C22H4O2F8 (P-1): calculated and measured properties

Volume
- calculated, r2SCAN+D3(BJ): 10.5 Å³/atom
- calculated, r2SCAN+rVV10: 10.28 Å³/atom
- calculated, rVV10: 10.51 Å³/atom
- calculated, PET-MAD-S 1.6+D3(BJ) (machine-learned potential): 10.65 Å³/atom
- calculated, HSE06+D3: 10.98 Å³/atom
- calculated, HSE06+D3(BJ): 11 Å³/atom
- experiment: 11.08 Å³/atom (296 K, diffraction)